PBE+D3(BJ) gives Ga7AlP3As5 in Cm (+1.5% uniaxial strain parallel to [001]) a calculated smallest valence-to-conduction band gap at the same k-point of 0.685 eV.

In the lab, GaSe (P63mc) shows a band gap of 2.3 eV (film, 3 layers, 77 K, scanning tunnelling spectroscopy). PBE+D3(BJ) predicts that delta-GaSe in P63mc has a calculated smallest valence-to-conduction band gap at the same k-point of 0.809 eV.